DFT results

WCuCl6 (space group R3, #146); r2SCAN+rVV10; volume 23.3 Å³/atom
HfZnN2 (space group P2/m, #10); r2SCAN meta-GGA; density 9.30 g/cm³; cohesive energy 5.46 eV/atom
VLi3O4 (space group Cmcm, #63); PET-MAD, harmonic (on a structure that the potential relaxed and DFT didn't); lowest optical phonon at Γ (negative if imaginary) by a learned potential 98 cm⁻¹; highest phonon at Γ without the LO shift by a learned potential 846 cm⁻¹; lowest phonon among the waves that double the cell (negative if imaginary) by a learned potential 89 cm⁻¹; most imaginary phonon (negative, or 0 if there is none) by a learned potential 0 cm⁻¹; top of the phonon spectrum by a learned potential 917 cm⁻¹; mean phonon frequency by a learned potential 419 cm⁻¹; vs experiment: VLi3O4 (Pmn21): highest zone-centre phonon = 884 cm⁻¹ (powder, infrared absorption)
W4K2O13 (space group Fmm2, #42); r2SCAN+U; volume 13.0 Å³/atom
FeMnCl2F4 (space group P-42_1m, #113); r2SCAN+U; formation energy -2.15 eV/atom
Cr3O4(OH)2 (space group C2/m), double counting: following, kelvin: 600; PBEsol+DMFT at 600 K; magnetic ions' share of the states at the poorer edge of the gap by DMFT, taken as 0 if there is no gap or a wide band sets it 0.0 %; mean lasting moment of the Cr atoms by DMFT 2.6 μB
K2CuP (space group Cmcm); DD-RSH-CAM with spin-orbit coupling; calculated band gap 2.58 eV
SnRhMn (space group P4/nmm, #129); r2SCAN meta-GGA; volume 18.2 Å³/atom
Al2NiY3Si3 (space group Amm2, #38); r2SCAN meta-GGA; calculated band gap 0.00 eV
BaBe2B2O6 (space group C2/m, #12); r2SCAN meta-GGA; calculated band gap 5.87 eV
AgGdGe (space group P-62m, #189); r2SCAN meta-GGA; bulk modulus 88 GPa
AgCuFeF6 (space group C2); r2SCAN meta-GGA; formation energy -2.00 eV/atom
Tl2Y2SnS5 (space group R3m), gap: HSE06, wavelength: 589, thickness: 500; an independent-particle absorption spectrum (r2SCAN+rVV10, shifted to HSE06's gap); calculated height of the onset of absorption above the band gap 0.71 eV; spread of the onset of absorption between polarisations 0.18 eV; absorption coefficient at 589 nm 2.71 per μm; limiting solar efficiency of a film 500 nm thick 11.4 %; refractive index at 589 nm 3.15; birefringence at 589 nm 0.240
RbVF3 (space group P63/mmc); r2SCAN+U; density 4.15 g/cm³; energy above competing phases 34 meV/atom
MnOF2 (space group Cc, #9); r2SCAN meta-GGA; density 4.33 g/cm³; energy above competing phases 69 meV/atom; cohesive energy 4.29 eV/atom
CrPd3S4 (space group P4_2/m, #84); r2SCAN meta-GGA; net magnetic moment 0.00 μB/atom
TiCs2I4Cl2 (space group I4/mmm, #139); r2SCAN+rVV10; net magnetic moment 0.00 μB/atom
Y2O5C (space group Cmcm, #63); r2SCAN meta-GGA; net magnetic moment 0.00 μB/atom
VKO3 (space group R-3, #148); r2SCAN meta-GGA; formation energy -2.52 eV/atom; vs experiment: VKO3 (orthorhombic, Pbcm): formation enthalpy = -1170 kJ/mol
K2CoC2O6 (space group C2/m, #12); DFT (PBEsol); density 3.28 g/cm³
KC4N3 (space group R-3c, #167); r2SCAN meta-GGA; net magnetic moment 0.00 μB/atom
ZrScP (space group P-3m1, #164); r2SCAN meta-GGA; volume 21.8 Å³/atom
V2O5 (space group Fdd2, #43); r2SCAN meta-GGA; calculated least direct gap 3.05 eV; vs experiment: V2O5 (Pmmn): smallest direct gap = 2.3 eV (powder, diffuse reflectance)
Al3AgCe (space group I4mm, #107); r2SCAN meta-GGA; volume 20.6 Å³/atom
CsGaO2 (space group Cmce); HSE06 hybrid DFT; calculated least direct gap 4.91 eV
Sr4NaB3N6 (space group Im-3m, #229); r2SCAN meta-GGA; density 3.80 g/cm³; energy above competing phases -66 meV/atom; cohesive energy 5.22 eV/atom; vs experiment: density = 3.754 g/cm³ (cubic, calculated from X-ray cell)
Cr2CsF6 (space group P2_12_12_1, #19); r2SCAN+U; calculated least direct gap 1.82 eV
tetragonal SiS2 (space group I-42d, #122); rev-vdW-DF2; density 2.35 g/cm³; energy above competing phases -408 meV/atom; vs experiment: SiS2 (orthorhombic, Ibam): density = 2.04 g/cm³
YPdIn (space group P-62m); DFT (PBE); volume 22.2 Å³/atom
ScCr4N5 (space group I4/m); r2SCAN+rVV10; net magnetic moment 0.00 μB/atom
La2AlGe2 (space group Cmcm); r2SCAN meta-GGA; formation energy -0.81 eV/atom
YbSbO4 (space group I4_1/amd, #141); the Hubbard-I limit (on PBEsol, with multiplets scaled to measurement); charge-transfer energy from the filled bands to the 4f shell 4.4 eV; valence of the lanthanide in the Hubbard-I limit 3